Ag3Pd3Te8 (space group R-3m) by r2SCAN+rVV10 -> volume 27.0 Å³/atom
KSrB₅O₉ (space group No. 14) by r²SCAN -> volume 11.8 Å³/atom; vs measured: volume 11.84 Å³/atom (296 K, diffraction)
SbPO2Cl6 (space group P21/c) by r2SCAN+rVV10 -> volume 24.5 Å³/atom
Y3Sb2Se (space group P-3m1) by r2SCAN+rVV10 -> volume 27.6 Å³/atom